Simulation summary

PBE+D3(BJ) predicts that an ultrathin sheet of monoclinic HfSSe in P21/m (1 layer) has a cleaving energy of 0.39 J/m2.
WC predicts that NiAs-type SnPt(10-10) in P63/mmc (10.7 Å film) has a density of electronic states g(E) within roughly 0.2 eV on either side of the Fermi level of 0.428 states/eV per atom.
r²SCAN predicts that orthorhombic tridymite (SiO2) in C2221 (remark: doubtful: it includes the strain energy of another functional's geometry) has a formation energy from the elements of -3.05 eV/atom. In the lab, SiO2 (phase not stated) shows a formation enthalpy of -910.9 kJ/mol, or -3.147 eV/atom (298.15 K, solid).
GGA-PBEsol gives a film with its surfaces parallel to the (10-10) planes of ZrN (about 8 Å thick, with Mo for the outermost Zr) a net magnetic moment μ of 0.11 μB/atom.
GGA-PBE gives scheelite-type TcRbO4(0 0 1) (13.1 Å film) a VBM depth below vacuum of 7.16 eV.
LDA gives the (100) surface of RuGa3 in P42/mnm (16.0 Å film) a vacuum work function of 4.44 eV.
LAK gives zinc-blende GaSb(1 1 0) (8.6 Å film) a computed VBM–CBM gap of 0.80 eV. Experiment gives bulk GaSb (zincblende, F-43m) a band gap of 0.81 eV (4 K).
GGA-PBEsol gives In3GaSbAs3 in Pmm2 (under +1% of biaxial strain in the (001) plane ({001} on the underlying tetragonal axes)) a length of lattice vector a of 4.340 Å, a lattice parameter b of 4.367 Å and a lattice parameter c of 12.03 Å.
GGA-PBEsol predicts that a film with its surfaces parallel to the (010) planes of MgCaSi (about 9 Å thick, with Li for the outermost Mg) has a computed VBM–CBM gap of 0.00 eV.
GGA-PBEsol gives GaBN2 in P3m1 a mean clamped-ion dielectric constant of 5.460, a mean long-wavelength refractive index of 2.337 and an optical anisotropy Δn (ne − no) of 0.085.
PET-OMat-S (machine-learned potential) gives tetragonal ordered Si0.25Ge0.75 in P-4m2 a shear modulus (VRH average) of 48.21 GPa, a modulus of elasticity (Hill average) of 115.6 GPa, a mixing energy relative to Si and Ge in the Fd-3m structure of 17.08 meV per atom, an isotropic Poisson ratio (VRH) of 0.199, a longitudinal wave velocity of the polycrystalline aggregate of 5.358 km/s and a shear sound speed (polycrystalline) of 3.286 km/s.
rVV10 gives neutral C_i in hexagonal SnC in P63mc (36-atom cell) (remark: doubtful: the moment doesn't fit the electron count, so bands are partly filled on this k-mesh) a M_tot per cell of 1.885 μB and a highest spin magnetic moment among all atomic sites of 0.302 μB.
r²SCAN predicts that neutral Va_S (site 4 of 6) in trigonal ZnCd5S6 in P3m1 (48-atom cell) has a computed widest gap in the density of states around EF of 1.312 eV and a computed energy separation between the highest filled and lowest empty states of 1.312 eV.
LDA gives trigonal Zn2SrN2(11-20) in P-3m1 (7.1 Å film) a VBM depth below vacuum of 3.73 eV.
GGA-PBE gives tetragonal TlKI2(1 1 0) in P4/mmm (15.3 Å film) a mean nearest-neighbour distance of 3.622 Å, a slab thickness between the outermost nuclei of 12.20 Å and a shortest interatomic distance d_min of 3.494 Å.
LDA predicts that an ultrathin sheet of monoclinic PdTa2Se6 in C2/m (2 layers) has a vacuum work function of 5.45 eV.
r²SCAN predicts that a neutral S-on-Pb antisite in galena (PbS) in Fm-3m (32-atom cell) has a mean outward displacement of first-shell atoms from the defect site of 0.036 Å and a maximum atomic displacement in the host lattice of 0.281 Å.
HSE06@PBE gives Ag3NbTe3S in R3m a computed VBM–CBM gap of 1.81 eV.
GGA-PBE gives LaNiPt4 in Cmmm a density of electronic states g(E) within roughly 0.4 eV on either side of the Fermi level of 0.846 states/eV per atom and an energy of mixing ΔE_mix (reference states: LaNi5 and LaPt5, both in space group P6/mmm) of -39.86 meV per atom.
PET-MAD-S 1.6 (machine-learned potential) predicts that rhombohedral ordered In0.5Ga0.5Bi in R-3m has a mean atomic volume of 28.4 A^3/atom.
r²SCAN gives rhombohedral ordered Hg0.2Zn0.8Se0.6Te0.4(11-20) in R3m (4.2 Å film) a VBM depth below vacuum of 5.78 eV.
GGA-PBEsol gives anatase TiO2(1 1 0) (6.7 Å film) a computed smallest direct gap of 2.254 eV. When bulk TiO2 (anatase, I41/amd) is measured, the smallest direct gap is 3.98 eV (experiment quoted from earlier work).
GGA-PBE gives a film with its surfaces parallel to the (100) planes of Al4ZnPt (about 9 Å thick) a vacuum work function of 3.86 eV.
r²SCAN predicts that a film with its surfaces parallel to the (001) planes of Pb (about 7 Å thick, with Ge for the outermost Pb) has a vacuum work function of 4.35 eV.
HSE gives tetragonal Sn2Pb3SeTe4(1 0 0) in I4mm (8.9 Å film) a computed VBM–CBM gap of 0.82 eV.
WC gives cubic WV in Pm-3m a density of electronic states g(E) within roughly 0.4 eV on either side of the Fermi level of 0.766 states/eV per atom, an intraband plasma frequency ωp (isotropic average) of 7.892 eV and a direction-averaged resistivity scaling figure of merit (ρ0λ) of 5.888 10⁻¹⁶ Ω m².
GGA-PBE predicts that neutral Va_Ti in orthorhombic Ti2ZrO in Cmmm (32-atom cell) has a density of electronic states g(E) within roughly 0.4 eV on either side of the Fermi level of 0.773 states/eV per atom.
GGA-PBE gives fcc Al(1 1 1) (4.7 Å film) (remark: doubtful) a density of electronic states g(E) within roughly 0.2 eV on either side of the Fermi level of 0.606 states/eV per atom.
r²SCAN predicts that tetragonal BiOBr in P4/nmm has a computed smallest direct gap of 2.782 eV. In experiments on BiOBr (P4/nmm), the smallest direct gap is 3.0 eV (293 K, optical absorption).
HSE gives a sheet of In2Ga4Se3S3 (remark: doubtful) an electron affinity (EA) of 3.59 eV.
LDA gives neutral Va_In (site 2 of 5) in trigonal AlIn5N6 in P3m1 (36-atom cell) a M_tot per cell of 3 μB and a highest spin magnetic moment among all atomic sites of 0.734 μB.
r2SCAN+rVV10 gives neutral Va_Nb (next to 5 C) in hexagonal NbTiCN in P-6m2 (36-atom cell) a density of electronic states g(E) within roughly 0.4 eV on either side of the Fermi level of 0.383 states/eV per atom.